First-principles data

| crystal | symmetry | functional | V/N [A^3/atom] | experimental value |
|---|---|---|---|---|
| monoclinic Tl2CeP2S7 | P2_1/c, no. 14 | LDA | 23 | volume = 25.06 Å³/atom (175 K, diffraction) |
| δ-AuSn | P6_3/mmc, no. 194 | r2SCANh | 23 | volume = 22.35 Å³/atom (diffraction) |
| KYbSiS4 | P21 | SCAN | 24 | volume = 24.10 Å³/atom (298 K, diffraction) |
| 1T-CrTe2 | P-3m1, no. 164 | r2SCAN | 27 | - |
| orthorhombic CaZn2 | Imma, no. 74 | B3LYP | 22 | - |
| monoclinic B4C | Cm, no. 8 | rVV10 | 7 | - |
| orthorhombic CrAs | - | BLYP | 17 | volume = 15.57 Å³/atom (diffraction) |
| tetragonal RhSn2 | I4/mcm, no. 140 | r2SCAN | 20 | volume = 19.37 Å³/atom (diffraction) |